First-principles data

CuHfTiZn (P4mm), fixed HfTiAuCu cell by HISS → D(E) averaged from about 0.2 eV below to about 0.2 eV above EF 0.248 states/eV per atom, average band velocity magnitude at EF 6.597 10⁵ m/s
CHfSeZr (P63mc) by PBEsol → single-crystal elastic constant C33 318.7 GPa, single-crystal elastic constant C44 144.5 GPa, Hill-averaged Poisson ratio 0.217, longitudinal sound speed in the polycrystalline material 5.859 km/s, isotropic aggregate VS 3.523 km/s, θD^el 463.1 K
F4InMgRb (I4mm) by r2SCAN → hole effective mass (harmonic mean over directions) 1.067 m_e
AsBi3Ga3In (Amm2) by MACE-MPA-0 (machine-learned potential) → lowest q = 0 optical phonon frequency ν_opt (minus sign if imaginary) 33.01 cm^-1
Zr2PdSi2 (Immm) by mBEEF → D(E) averaged from about 0.2 eV below to about 0.2 eV above EF 0.570 states/eV per atom
LiPtVZn (F-43m), fixed LiNbPtZn cell by GW (G0W0 from r2SCAN) → calculated energy band gap 0.55 eV
Mg2Zr2Au2AgZn (P-4m2) by r2SCAN → electron-phonon resistivity at 300 K 21.9 μΩ cm
2H-S2Sn (P-3m1), under +2.25% shear between [1-100] and [0001] by r2SCAN+D3(BJ) (remark: without LO-TO splitting) → top zone-centre optical mode 345 cm^-1 [expt.: unstrained S2Sn (P-3m1): highest zone-centre phonon 339 cm⁻¹ (single crystal, room-temperature far-infrared reflectivity)]
BiSb3Se4Te2 (Pm) by rVV10 (remark: without LO-TO splitting) → top zone-centre optical mode 174 cm^-1
CdHgSTe (P3m1) by PBEsol → VRH shear modulus G 13.82 GPa, Young's modulus E in the Hill approximation 37.84 GPa, single-crystal elastic constant C11 67.56 GPa, single-crystal elastic constant C12 40.55 GPa, single-crystal elastic constant C13 34.21 GPa, single-crystal elastic constant C33 80.22 GPa
CSi3 (P-4m2), ε_biax = -0.8% in the (001) plane by PBEsol → basal-plane resistivity due to electron-phonon scattering at 300 K 51.84 μΩ cm, phonon resistivity ρph parallel to c at T = 300 K 97.66 μΩ cm, electron-phonon coupling constant λ 0.359, conduction-electron mean free path at 300 K 6.771 nm
AsIn3Sb2 (P-4m2) by r2SCANh (remark: doubtful: the k-mesh, or the interpolation on it, may be too coarse) → calculated energy band gap 0.29 eV
zinc-blende NSc by DD-r2SCANH → calculated energy band gap 4.01 eV [expt.: NSc (rock salt, Fm-3m): band gap 1.2 eV (ARPES)]
As3GaIn5PSb2 (P1) by HSE06 → hole effective mass (harmonic mean over directions) 0.062 m_e, alloy formation enthalpy from the C222 parent compounds In5GaP4Sb2 and In5GaAs4Sb2 1.084 meV/atom
Sc2Se2Te (Immm), pressure: 1 GPa by PBEsol → cell volume per atom 25.2 Å³ per atom
AgBa2Cu (R3m) by HISS → calculated energy band gap 0.00 eV
AuBa2FO2 (R-3m) by r2SCAN → mass per unit volume 6.507 g/cm^3, mean distance to the closest neighbouring atom 2.342 angstrom, a-axis length 4.291 angstrom, cell parameter along the c axis 25.10 angstrom, mean distance d_avg of the 2 nearest atoms from the Au site 2.006 angstrom
AsIn4N3 (P3m1), under uniaxial strain of -1.2% in the [0001] direction by SOGGA → lowest q = 0 optical phonon frequency ν_opt (minus sign if imaginary) 29.55 cm^-1
HgLi2MgN2 (R3m) by PBEsol (remark: without LO-TO splitting) → top zone-centre optical mode 519 cm^-1
CSn5 (P3m1) by PBEsol → D(E) averaged from about 0.2 eV below to about 0.2 eV above EF 0.302 states/eV per atom, ħω_p (directional average) 2.678 eV, unscreened plasma energy in the basal plane 2.942 eV, unscreened plasma frequency along c 2.050 eV, orientationally averaged ρλ figure of merit 39.38 10⁻¹⁶ Ω m², basal-plane resistivity scaling figure of merit (ρ0λ) 33.30 10⁻¹⁶ Ω m²
NaScBi2O6 (R3) by r2SCAN (remark: doubtful) → relative permittivity εr (electronic contribution, averaged over directions) 5.853, long-wavelength refractive index n∞ averaged over polarisation directions 2.419
Al3Cr (I4/mmm) by PBEsol (remark: not the ground state; without LO-TO splitting) → top zone-centre optical mode 395 cm^-1
Ge3Si3Sn2 (Cmm2) by SG4 → formation energy from the elements 0.08 eV atom⁻¹
Sc2AlN3 (I4/mmm), at 3 GPa by HSE06 → a-axis length 3.097 angstrom, cell parameter along the c axis 12.93 angstrom, mass per unit volume 4.255 g/cm^3, mean distance to the closest neighbouring atom 2.078 angstrom, shortest bond length from N to its first coordination sphere 2.057 angstrom, longest N–X distance (X = first-shell neighbor) 2.310 angstrom